Calculated properties

## CuAu-I Al₀.₅Ga₀.₅As
PET-OMAD-S (machine-learned potential) results
VRH shear modulus G: 36.78 GPa
polycrystalline Young's modulus (Hill): 92.86 GPa
frequency of the highest optical mode at Γ in the computed cell: 357.6 1/cm
energy of mixing ΔE_mix (reference states: GaAs and AlAs, both in space group F-43m): 4.293 meV per atom
νH: 0.263
longitudinal wave velocity of the polycrystalline aggregate: 5.048 km/s

## tetragonal HfNbC₂ in P4/mmm
DFT (PBE) results
near-Fermi-level density of states (DOS, window half-width ≈ 0.2 eV): 0.296 states/eV per atom
average Fermi velocity: 7.038 10⁵ m/s

## cubic TiPtSi in F-43m
revTPSS results
V/N: 16.7 Å³ per atom

## hexagonal HfMoN₂ in P-6m2
r2SCAN meta-GGA results
remark: doubtful
resistivity ρ at 300 K: 130.9 micro-ohm cm

## hexagonal CaGa₂ in P6₃/mmc
DFT (PBE) results
formation energy: -0.52 eV/atom
expt.: formation enthalpy = -116 kJ/mol, or -0.402 eV per atom (give or take 0.05, at 298 K, by liquid-gallium solution calorimetry)

## InGaTe2 in P4/mmm
DFT (PBEsol) results
remark: without LO-TO splitting
ω_max(Γ): 136 1/cm

## trigonal CaZn₂Sb₂ in P-3m1, (0001) plane strained biaxially by -0.5%
r2SCAN+D4 results
theoretical band gap: 0.24 eV
expt.: unstrained CaZn2Sb2 (P-3m1): band gap = 0.26 eV (polycrystal, thermal gap from the Seebeck maximum)

## TiWRuIr in P4mm
r2SCAN+SOC results
formation energy: -0.22 eV/atom

## zinc-blende cadmium(II) telluride, at 4 gigapascals
PET-MAD-S 1.6+D3(BJ) (machine-learned potential) results
V/N: 31.8 Å³ per atom
expt.: CdTe (F-43m) at ambient pressure: volume = 34.01 Å³/atom (diffraction)

## trigonal VNbCB in P3m1
DFT (PBEsol) results
incompressibility: 279 GPa

## cubic palladium in Fm-3m, at 6 gigapascals
DFT (PBEsol) results
near-Fermi-level density of states (DOS, window half-width ≈ 0.2 eV): 2.054 states/eV per atom
average Fermi velocity: 3.058 10⁵ m/s
VRH shear modulus G: 60.23 GPa
polycrystalline Young's modulus (Hill): 166.5 GPa
elastic constant C11: 282.0 GPa
elastic constant C12: 212.6 GPa
expt.: Pd (Fm-3m) at ambient pressure: shear modulus = 46 GPa, C11 = 227.1 GPa (single crystal, 300 K), C12 = 176.1 GPa (0 K, low-temperature limit); Pd (fcc, Fm-3m) at ambient pressure: Young's modulus = 115 GPa (293 K, static)

## Be in P63/mmc, +1.2% uniaxial strain along [0001]
DFT (PBEsol) results
cell length a: 2.253 angstrom
c: 3.607 angstrom
ρ_calc: 1.888 g/cc
⟨dNN⟩: 2.224 angstrom
shortest Be nearest-neighbour distance: 2.224 angstrom
d_max from Be to its first coordination shell: 2.253 angstrom
expt.: unstrained Be (hcp, P63/mmc): a = 2.286, c = 3.587 Å (single crystal, 293 K, 99.0% Be, X-ray diffraction); unstrained Be (α, P63/mmc): density = 1.85 g/cm³

## fluorite-type nickel disilicide, at 8 gigapascals
DFT (PBEsol) results
V/N: 12.5 Å³ per atom
expt.: NiSi2 (Fm-3m) at ambient pressure: volume = 13.17 Å³/atom (diffraction)

## BeTe in F-43m
GW (G0W0 from PBEsol) results
theoretical band gap: 2.71 eV
expt.: band gap = 2.8 eV

## ScInGaN3 in P3m1
PET-MAD-S 1.6+D3(BJ) (machine-learned potential) results
incompressibility: 224 GPa

## ε-tantalum mononitride in P-62m
r2SCAN meta-GGA results
ħω_p (directional average): 3.233 eV
ħω_p,ab: 3.233 eV
Drude ħω_p (c-axis component): 3.234 eV
ρ × λ (directional average): 36.29 10⁻¹⁶ Ω m²
ρ0λ within the basal plane: 35.13 10⁻¹⁶ Ω m²
ρ0λ along c: 38.85 10⁻¹⁶ Ω m²

## ZB gallium(III) arsenide, +3% [001] uniaxial strain
PET-OMAD-S+D3(BJ) (machine-learned potential) results
V/N: 22.2 Å³ per atom
expt.: unstrained GaAs (F-43m): volume = 22.59 Å³/atom (diffraction)

## CdZnS2 in P3m1
Stillinger-Weber (force field) results
V/N: 22.2 Å³ per atom

## B1 caesium chloride
WC results
theoretical lowest direct bandgap: 5.068 eV
expt.: CsCl (CsCl type, Pm-3m): band gap = 8.3 eV (mostly low-temperature values)

## cubic Sc₄CuAu₃ in Im-3m
rSCAN results
remark: doubtful: it includes the strain energy of another functional's geometry
energy of mixing ΔE_mix (reference states: ScAu and ScCu, both in space group Pm-3m): -1.137 meV per atom

## trigonal InGaAlP₃ in P3m1, +1.6% [0001] uniaxial strain
GFN1-xTB (tight binding) results
V/N: 23.4 Å³ per atom

## trigonal In₃P₂As in P3m1
PET-OMAD-S (machine-learned potential) results
formation energy: -0.20 eV/atom

## 3C-carborundum in F-43m, +1.5% [111] uniaxial strain
GW (G0W0 from PBE) results
theoretical lowest direct bandgap: 5.495 eV
expt.: unstrained SiC (3C, F-43m): smallest direct gap = 6.0 eV (298 K)

## tetragonal HfTaNbN₃ in I4mm
r2SCAN meta-GGA results
ρ_calc: 12.33 g/cc
⟨dNN⟩: 2.177 angstrom
cell length a: 3.135 angstrom
c: 13.54 angstrom
mean distance d_avg of the 6 nearest atoms from the Ta site: 2.251 angstrom

## trigonal TiTaC in P3m1
r2SCAN meta-GGA results
theoretical band gap: 0.00 eV

## tetragonal Mg₂ZnO₃ in I4/mmm, under biaxial strain of +2.25% in the (001) plane, other dimensions fixed
DFT (PBE) results
direction-averaged hole mass mh (harmonic mean): 0.885 m_0

## tetragonal barium metal in I4/mmm
RPBE results
V/N: 58.6 Å³ per atom
expt.: Ba (Im-3m): volume = 62.50 Å³/atom (5 K, diffraction)

## beta-cristobalite silicon dioxide in I-42d, +2% [001] uniaxial strain, lateral dimensions fixed
PET-OMAD-S+D3(BJ) (machine-learned potential) results
ΔE vs. the undeformed cell: 1.515 meV per atom
uniaxial normal stress (compression negative): 1.681 GPa

## rhombohedral GaBP₂ in R3m
HSE06@PBE results
theoretical band gap: 1.09 eV

## tetragonal ordered Ga₀.₂₅Al₀.₇₅Sb in P-4m2
DFT (PBEsol) results
V/N: 29.2 Å³ per atom

## D022 hafnium trialuminide
vdW-DF-C09 results
near-Fermi-level density of states (DOS, window half-width ≈ 0.2 eV): 0.322 states/eV per atom
average Fermi velocity: 6.420 10⁵ m/s

## trigonal WMoC in P3m1, constrained to the HfMoC lattice
r2SCAN meta-GGA results
remark: without LO-TO splitting
ω_max(Γ): 526 1/cm